At the DFT-LDA level, a substitutional cesium impurity at the barium site in cubic BaFeO$_{3}$ (sublattice concentration 1/8) (remark: doubtful) shows a mean density of states in a window of roughly ±0.4 eV centred on E$_{F}$ of 0.344 states/eV per atom and a spin polarisation near the Fermi level of -12.74 %. At the hybrid DFT (HSE06) level, trigonal molybdenum ruthenium cobalt silicide Mo$_{3}$RuCo$_{2}$Si$_{3}$(11$\bar{2}$0) surface [P3m1, trigonal] (3.9 Å thick layer) (remark: doubtful: it includes the strain energy of another functional's geometry) shows a surface energy σ of 2.19 J m⁻². At the r2SCAN+SOC level, the (001) surface of CaIn2Ir4Sn4 [I-42m] (9.6 Å film) (remark: doubtful) shows a mean density of states in a window of roughly ±0.2 eV centred on E$_{F}$ of 0.537 states/eV per atom. At the DFT (r2SCAN) level, Bi substituting for Pt in L12 CrPt3 [Pm-3m] (1 in 24) shows a lattice parameter a of 3.924 angstrom, a ⟨d⟩ from the doped site to its 12 NNs of 2.835 angstrom and a relative variation of the volume per atom of 2.323 %. According to DFT (PBEsol), the (10-10) surface of MoVC2 [P-3m1] (9.9 Å film) has a WF of 4.65 eV. According to DFT (PBEsol), the (10-10) surface of CsInBr3 [R-3] (7.0 Å film) has an IP of 4.98 eV. According to hybrid DFT (HSE06), orthorhombic perovskite YGaO$_{3}$(001) surface (7.9 Å thick layer) has a calculated minimum direct energy gap of 4.365 eV. At the DFT (r2SCAN) level, triclinic AgZnPS$_{3}$O [P1, triclinic] shows a CBM effective mass of 0.30 m₀. At the MGGAC level, monoclinic OsSbTe [P2$_{1}$/c, monoclinic] shows a calculated largest energy gap near the Fermi level of 1.072 eV and a calculated gap between the highest occupied and lowest unoccupied levels of 1.072 eV. At the DFT-LDA level, rhombohedral hafnium platinum nickel silicide Hf$_{2}$PtNiSi$_{2}$ [R3m, rhombohedral] shows a calculated E$_{gap}$ of 0.87 eV. At the hybrid DFT (HSE06) level, tetragonal YNbO$_{4}$ [I4$_{1}$/a, tetragonal] shows a volume of 12.3 Å^3/atom. Experiment gives YNbO4 (C2/c) a volume of 12.36 Å³/atom (diffraction). At the MACE-MPA-0 (machine-learned potential) level, a neutral lanthanum vacancy in orthorhombic lanthanum platinum copper silicide La$_{2}$Pt$_{4}$CuSi$_{3}$ [C222, orthorhombic] (40-atom host supercell, chemical potentials taken from the elemental phases) (remark: doubtful) shows a ΔE$_{f}$ of 4.16 eV.